Calculated properties

## SrMg4Sc (space group F-43m, no. 216)
r2SCAN+D3(BJ) results
volume: 26 Å³/atom

## Mg2HfTiAg8 (space group Immm, no. 71)
DFT (r2SCAN) results
volume: 18 Å³/atom

## CsAgS (space group P-6m2)
DFT (PBEsol) results
volume: 28 Å³/atom

## barium gallate (BaGa2O4) (space group C2, no. 5)
SevenNet-0 (machine-learned potential) results
volume: 16 Å³/atom

## CaAg3Si2 (space group Cmmm)
vdW-DF2 results
volume: 21 Å³/atom

## Pd3Zn (space group I4/mmm, no. 139)
OFR2 results
volume: 14 Å³/atom

## NiAs-type magnesium telluride (space group P6_3/mmc, no. 194)
PET-MAD-S 1.6 (machine-learned potential) results
volume: 26 Å³/atom
experimental value: MgTe (P63mc): volume = 32.42 Å³/atom (diffraction)

## K2Mg2AsSb (space group P4mm)
DFT (PBEsol) results
volume: 29 Å³/atom

## CoGa2 (space group P4/mmm)
MACE-MPA-0 (machine-learned potential) results
volume: 15 Å³/atom

## Ti2VAu (space group P42/mmc)
optB88-vdW results
volume: 16 Å³/atom

## TiCoPtAl (space group F222, no. 22)
DFT (r2SCAN) results
volume: 14 Å³/atom

## B5N3P2 (space group Cm, no. 8)
GFN1-xTB (tight binding) results
remark: doubtful
volume: 10 Å³/atom

## Ga2AlBP4 (space group Amm2, no. 38)
MACE-MPA-0 (machine-learned potential) results
volume: 19 Å³/atom

## Al3InAs4 (space group P-43m, no. 215), at 6 GPa
BLYP results
volume: 24 Å³/atom

## W2NbC2Si (space group Cm, no. 8)
rev-vdW-DF2 results
remark: doubtful: the cell isn't fully relaxed
volume: 13 Å³/atom

## Rb2ZrClI5 (space group I4mm)
hybrid DFT (HSE06) results
volume: 44 Å³/atom

## Cs2SeI4 (space group I4/mmm, no. 139), +3% biaxial strain in the (001) plane
DFT (r2SCAN) results
volume: 55 Å³/atom

## Li3SbSe4 (space group P-43m, no. 215)
DFT (r2SCAN) results
volume: 32 Å³/atom

## Y3RhAl3Sn2 (space group P-62m, no. 189)
optB88-vdW results
volume: 22 Å³/atom

## Mg3Pd2Cu (space group P4/mmm, no. 123)
PET-OMAD-S (machine-learned potential) results
volume: 15 Å³/atom

## Ca2OTe (space group P4/nmm)
DFT (PBEsol) results
volume: 22 Å³/atom

## Sr2Ca2Mg2Sb2AsP (space group Cm, no. 8)
HISS results
volume: 29 Å³/atom

## zinc tin antimonide (ZnSnSb2) (space group I-42d, no. 122), -1% uniaxial strain along [110]
HISS results
volume: 31 Å³/atom

## ScTiNi4Al2 (space group P4/mmm, no. 123)
PET-OMat-S (machine-learned potential) results
volume: 13 Å³/atom